- ilmenite TiNiO3: BLYP E_form -2.2 eV per atom; vs observed: formation enthalpy -1202.4 kJ/mol, or -2.4924 eV/atom (298 K)
- Sn2K2S5 (space group C2/c): hybrid DFT (HSE06) computed smallest direct gap 2.70 eV
- Nb2K4S11 (space group Pca21), r2SCAN+rVV10 optimized structure: LC-ωPBE computed smallest direct gap 7.22 eV
- IrGe (space group Pnma): DFT (r2SCAN) energy of cohesion 5.84 eV per atom
- CeN (space group Fm-3m): vdW-DF2 Ce spin moment 0.68 μB
- isoferroplatinum (Pt3Fe): r2SCAN+D3 volume 14 A^3/atom; vs observed: volume 14.42 Å³/atom (diffraction)
- La2ZrS5 (space group Pnma), on the r2SCAN structure: r2SCAN with independent particles and HSE06's gap, where absorption reaches 1 per μm computed Eg,opt 2.37 eV
- AgCs2F4 (space group Cmce): B3LYP computed bandgap energy 2.8 eV; vs observed: AgCs2F4 (phase not stated): optical gap 2.2 eV (charge-transfer absorption, optical absorption)